DFT results

At the DFT-r2SCAN level, Zn$_{4}$As$_{2}$IBr (I$\bar{4}$, No. 82) ((100) biaxial strain, ε$_{∥}$ = +1.6%, ε$_{⊥}$ = 0) shows a lowest ω$_{opt}$(Γ) (< 0 if imaginary) of 10.52 cm-1, a ⟨ε$_{∞}$⟩ of 6.605 and a long-wavelength refractive index n$_{∞}$ averaged over polarisation directions of 2.570.

At the HSE06+D3(BJ) level, Bi3AlS6 (R3m) (on the lattice of Bi3AlSe6) shows a calculated E$_{g}$^dir of 1.698 eV.

At the r²SCAN-L level, Li$_{2}$SrSnTe$_{2}$Se$_{2}$ (Fmm2, No. 42) shows a formation energy of -1.1 eV atom⁻¹.

According to N12-SX, PbC$_{2}$N$_{2}$S$_{2}$ (C2/c, No. 15) has a calculated bandgap energy of 3.6 eV.

At the DFT (LDA) level, Na$_{2}$Li$_{2}$ZrO$_{4}$ (C2/m, No. 12) shows an average electron effective mass of 0.62 m₀.

According to BEEF-vdW, 3R-NbSe2 (R3m) (-0.5% biaxial strain in the (0001) plane) has a calculated bandgap energy of 0.0 eV. As measured, unstrained NbSe2 (P63/mmc) has a band gap of 0 eV (a metal, no gap).

At the SevenNet-l3i5 (machine-learned potential) level, barium metastannate (Cmcm, No. 63) shows a volume per atom of 15 Å^3/atom. As measured, BaSnO3 (Pm-3m) has a volume of 13.87 Å³/atom (diffraction).

According to DFT-r2SCAN, La$_{2}$FeAlO$_{6}$ (I4/m, No. 87) (+3% isotropic strain within the (001) plane) (remark: not the ground state; doubtful: two programs disagree under PBEsol) has a maximum local spin moment of 4.011 μB and an E$_{strained}$ − E$_{unstrained}$ of 18.91 meV per atom.

According to WC, MgLuPdAg (F$\bar{4}$3m, No. 216) has a N(E) within ~0.2 eV of E$_{F}$ of 0.596 states/eV per atom and a mean Fermi velocity ⟨v$_{F}$⟩ of 6.746 10⁵ m/s.

At the PET-OMAD-S (machine-learned potential) level, Sn4P5N3 (R3) shows a v$_{t}$ (polycrystal) of 2.840 km s⁻¹ and an elastic Debye temperature θ$_{D}$ of 367.1 K.

At the r²SCAN-L level, BeZnS$_{2}$ (I$\bar{4}$2d, No. 122) shows a volume per atom of 17 Å^3/atom.

According to PET-MAD-S 1.6+D3(BJ) (machine-learned potential), Ba2SrO3 (P-3m1) has a lowest ω$_{opt}$(Γ) (< 0 if imaginary) of 59.14 cm-1, a κ$_{l}$,avg (300 K) of 3.445 W/(m K), an in-plane (⊥ c) lattice thermal conductivity at 300 K of 3.509 W/(m K), a c-axis lattice thermal conductivity at 300 K of 3.316 W/(m K) and an isotropic average of the lattice thermal conductivity tensor at 300 K in the absence of isotopic disorder of 3.452 W/(m K).

According to DFT-PBEsol, FePtCu$_{2}$ (P4mm, No. 99) has a N(E) within ~0.2 eV of E$_{F}$ of 0.610 states/eV per atom, a mean Fermi velocity ⟨v$_{F}$⟩ of 4.497 10⁵ m/s, a spin polarization near the Fermi level of -39.03 %, a G$_{H}$ of 79.46 GPa, a Young's modulus E in the Hill approximation of 209.6 GPa and an elastic stiffness constant C$_{11}$ of 322.3 GPa.

According to DFT-PBEsol, CdZn$_{3}$SeTe$_{3}$ (R3m, No. 160) (under 4 GPa pressure) has a volume per atom of 26 Å^3/atom.

According to DFT-PBEsol, Lu$_{3}$As$_{2}$Bi (P$\bar{3}$m1, No. 164) has a D$_{calc}$ of 10.16 g/cm^3, an average nearest-neighbor distance ⟨d$_{NN}$⟩ of 2.842 angstrom, a lattice constant a of 4.038 angstrom, a lattice parameter c of 10.23 angstrom and an average Lu-site bond length (6 nearest neighbors) of 2.892 angstrom.

At the DFT-PBEsol level, As2BaGe2Rh4Sr (No. 38) shows a volume per atom of 20 Å^3/atom.